How well do first-principles methods describe C20H18 (P-1)?

Volume
- calculated, r2SCAN+rVV10: 8.81 Å³/atom
- expt.: 9.54 Å³/atom (292 K, diffraction)